DFT results

crystal  space group  case  theory  remark  result  experimental value
Ba2GaPS5  Pnma  no spin  r2SCAN+rVV10  -  volume 26.1 Å³/atom  -
Bi2Ti4V  I4/mcm  -  DFT-r2SCAN  -  volume 20.5 Å³/atom  -
AsPSnZn(130)  Cc  -  r2SCAN+rVV10  -  surface energy 0.89 J/m2  -
wolframite-type NiMoO4  P2/c  (11-1) surface  r2SCAN+U  -  surface energy 0.86 J/m2  -
Ba2F11Ga2K  I4/mmm  -  DFT-r2SCAN  -  net moment 0.00 μB/atom  -
O3TiV(01-12)  R-3  -  DFT-r2SCAN  -  ionization energy 3.59 eV  -
CHfTi2  Cmmm  -  DFT-r2SCAN  -  energy of formation -0.50 eV/atom  -
P4Se5(110)  Pna21  -  r2SCAN+D4  -  ionization energy 5.82 eV  -
Co3FeGe  R3m  -  DFT-r2SCAN  -  shear modulus 91 GPa; Young's modulus 235 GPa  -
FeIrO4(100)  I41md  -  DFT-r2SCAN  -  work function 6.31 eV  -
CuHfNaSe3  Pnma  -  DFT-r2SCAN  -  volume 21.8 Å³/atom  volume 22.00 Å³/atom (diffraction)
W7Mo  R-3m  (0001) surface  DFT-r2SCAN  -  work function 4.12 eV  -
Bi4Fe3MnO12(001)  P1  -  DFT-r2SCAN  may be polar  surface energy 0.85 J/m2  -
KNbO6W  Ima2  -  G0W0 with spin-orbit coupling  -  calculated band gap 4.81 eV  -
zinc-blende CdSe  F-43m  -  G0W0 with the Wannier-Mott model (from r2SCAN)  with the binding by the Wannier-Mott model  calculated optical gap by G0W0 and the Bethe-Salpeter equation 1.71 eV; energy of the lowest direct exciton by G0W0 and the Bethe-Salpeter equation 1.71 eV  band gap 1.7 eV (sphalerite, 300 K, direct)
C2SiV5  I4/mcm  element: C, hole: whole  r2SCAN, with a whole hole  -  first inflection of the C K edge with a whole hole 283.3 eV; first peak of the C K edge with a whole hole 285.6 eV; cross-section at the first peak of the C K edge with a whole hole 3.413 Mb; tallest peak of the C K edge with a whole hole 285.6 eV  -